{"formula": "rubidium telluride (Rb2Te3)", "sg": "Pnma, #62", "xc": "r2SCAN+rVV10", "volume per atom [Å³/atom]": 40.0, "experimental value": "volume 40.83 Å³/atom (diffraction)"}
{"formula": "intermetallic FeNi", "sg": "C2/m, #12", "xc": "r²SCAN", "volume per atom [Å³/atom]": 11.2, "experimental value": "FeNi (P4/mmm): volume 11.49 Å³/atom (diffraction)"}